r²SCAN predicts that orthorhombic calcium peroxide (CaO$_2$) in Immm, #71 (under biaxial strain of -1.5% in the (100) plane) has an average volume per atom of 12.6 A^3/atom.
rev-vdW-DF2 predicts that BaCuGe3 in I4mm (remark: without LO-TO splitting) has an ω$_{max}$(Γ) of 188 cm-1.
B1WC gives tetragonal Li$_2$CdI$_4$ in P$\bar{4}$2m, #111 (under biaxial strain of +2.4% in the (001) plane) a computed direct gap E$_g$,dir of 3.588 eV.
HSE gives Hf3TiPd2 in P4mm (-2.4% biaxial strain in the (001) plane) a computed band gap of 0.00 eV.
HSE predicts that RbAuO2 in C2/m (on the lattice of KAuO2) has a computed band gap of 3.05 eV.
PET-OMAD-S (machine-learned potential) gives PtAg3 in Pm-3m (+3% uniaxial strain along [111], other dimensions held) an energy relative to the unstrained structure of 9.287 meV atom⁻¹ and a uniaxial stress σ (positive in tension) of 5.985 GPa.
BEEF-vdW gives rhombohedral H$_3$SBr in R3m, #160 (uniaxial strain ε = +3% along [1$\bar{1}$00]) (remark: doubtful: it relaxed to a cell whose proportions differ from the given one's by over 8%) an energy relative to the unstrained structure of 0.651 meV atom⁻¹ and a uniaxial stress σ (positive in tension) of 0.353 GPa.
r²SCAN predicts that rhombohedral BaBiO3 in R-3 (+0.8% uniaxial strain along [0001]) (remark: without LO-TO splitting) has an ω$_{max}$(Γ) of 514 cm-1. Measurements on unstrained BaBiO3 (breathing-distorted perovskite, C2/m) find a highest zone-centre phonon of 565 cm⁻¹ (Raman scattering).
SCAN predicts that trigonal BaY$_2$S$_3$ in P$\bar{3}$m1, #164 (remark: doubtful: it includes the strain energy of another functional's geometry) has a ΔH$_f$ of -2.34 eV atom⁻¹.
HSE06+D3 gives trigonal Cd$_2$Ga$_2$S$_5$ in P$\bar{3}$m1, #164 a lowest zone-centre optic mode frequency (negative when imaginary) of 31.50 cm-1.
HSE predicts that trigonal LaSc$_2$NS$_2$ in P$\bar{3}$m1, #164 has an average DOS within approximately ±0.2 eV of the Fermi level of 0.256 states/eV per atom, a Voigt–Reuss–Hill shear modulus of 70.67 GPa, an E$_{Hill}$ of 176.6 GPa, an elastic stiffness coefficient c$_{11}$ of 192.6 GPa, an elastic stiffness coefficient c$_{12}$ of 78.78 GPa and an elastic stiffness coefficient c$_{13}$ of 77.05 GPa.
vdW-DF2 gives tetragonal MgAg$_2$TiS$_4$ in I$\bar{4}$2m, #121 an average volume per atom of 25.2 A^3/atom.
HSE gives hexagonal ScCu$_3$ in P6$_3$/mmc, #194 an average volume per atom of 14.7 A^3/atom.
HSE gives trigonal Al$_3$BP$_3$Sb in P3m1, #156 (remark: without LO-TO splitting) an ω$_{max}$(Γ) of 590 cm-1.
vdW-DF2 gives antiperovskite Ca$_3$SnO (under biaxial strain of +0.75% in the (111) plane) (remark: without LO-TO splitting) an ω$_{max}$(Γ) of 276 cm-1.
r²SCAN predicts that tetragonal Ag$_4$SnSb in P4/mmm, #123 has an a-axis lattice constant of 3.783 Å, a length of lattice vector c of 8.544 Å, a density ρ of 9.126 g/cm3 and a ⟨d$_{NN}$⟩ of 2.837 Å.
PET-OMat-S (machine-learned potential) predicts that monoclinic Pb$_2$SeS in C2/m, #12 (remark: without LO-TO splitting) has an ω$_{max}$(Γ) of 193 cm-1.
PET-OMAD-S+D3(BJ) (machine-learned potential) predicts that tetragonal SrNaN in I4mm, #107 has an elastic stiffness coefficient c$_{11}$ of 119.9 GPa, an elastic stiffness coefficient c$_{12}$ of -10.73 GPa, an elastic stiffness coefficient c$_{13}$ of 38.77 GPa, an elastic stiffness coefficient c$_{33}$ of 88.65 GPa and an elastic stiffness coefficient c$_{44}$ of -141.5 GPa.
GGA-PBEsol predicts that BaRh2Mg3 in P6/mmm (remark: without LO-TO splitting) has an ω$_{max}$(Γ) of 340 cm-1.
SCAN+rVV10 predicts that trigonal Te$_4$AsP$_3$I$_4$ in P3m1, #156 has an average volume per atom of 30.3 A^3/atom.
LDA gives rhombohedral NaOsO$_3$ in R$\bar{3}$c, #167 a net magnetic moment μ of 0.00 μ_B/atom.
r²SCAN+D3(BJ)-ATM predicts that K2NaTa3O9 in P-3m1 (remark: without LO-TO splitting) has an ω$_{max}$(Γ) of 935 cm-1.
GGA-PBEsol gives trigonal CsKCdS$_2$ in P3m1, #156 (remark: doubtful) a mean clamped-ion dielectric constant of 5.168 and an isotropically averaged refractive index n(λ → ∞) of 2.273.
MACE-MPA-0 (machine-learned potential) gives Ag2CuAsS4 in I-4 an elastic stiffness coefficient c$_{44}$ of 20.38 GPa, a Voigt-Reuss-Hill Poisson ratio ν$_{VRH}$ of 0.368, a v$_L$ (polycrystal) of 3.951 km s⁻¹, a transverse wave speed c$_T$ in a polycrystalline solid of 1.804 km s⁻¹ and an elastic Debye temperature θ$_D$ of 217.5 K.